First-principles data

When monoclinic TaHf$_2$S$_3$Se$_3$ [Cm] is calculated with rev-vdW-DF2, the atomic volume is 22 A^3/atom.

As measured, CO2 (Pa-3) has a volume of 14.82 Å³/atom (150 K, diffraction). We ran PBEsol+D3 on tetragonal CO$_2$ [P4$_2$/mnm] and found that its atomic volume is 14 A^3/atom.

When trigonal LiHf$_2$N$_3$ [P-3m1] is calculated with PBEsol, the atomic volume is 11 A^3/atom.

We ran MACE-MPA-0 (machine-learned potential) on tetragonal IrPtAg$_2$Al$_4$ [P4mm] (+1.5% uniaxial strain parallel to [100]) and found that its atomic volume is 15 A^3/atom.

We ran MACE-MPA-0 (machine-learned potential) on orthorhombic ordered CdSn$_{0.5}$Ge$_{0.5}$P$_2$ [Ama2] and found that its atomic volume is 25 A^3/atom.

When TiCrPd4 [C2/m] is calculated with PBEsol (remark: not the ground state), the atomic volume is 14 A^3/atom.

When orthorhombic MoP$_2$ [Cmc2$_1$] (-0.8% isotropic strain within the (001) plane) is calculated with SG4, the atomic volume is 14 A^3/atom.

We ran SCAN+rVV10 on trigonal KFeO$_6$I [P312] (at a pressure of 5 GPa) and found that its atomic volume is 13 A^3/atom.

We ran PBEsol on tetragonal CaPb$_4$Se$_5$ [I4/m] and found that its atomic volume is 28 A^3/atom.

Experiment gives C18H8N4O2 (P21/c) at ambient pressure a volume of 10.16 Å³/atom (296 K, diffraction). When monoclinic C$_{18}$H$_8$N$_4$O$_2$ [P2$_1$/c] (at a pressure of 4 GPa) is calculated with r2SCAN+D3(BJ), the atomic volume is 8 A^3/atom.

When cubic ordered Hf$_{0.5}$Ti$_{0.5}$F$_3$ [Fm-3m] is calculated with SevenNet-l3i5 (machine-learned potential), the atomic volume is 18 A^3/atom.

When Al2SbP [I-42d] (at 1 GPa) is calculated with HSE06, the atomic volume is 25 A^3/atom.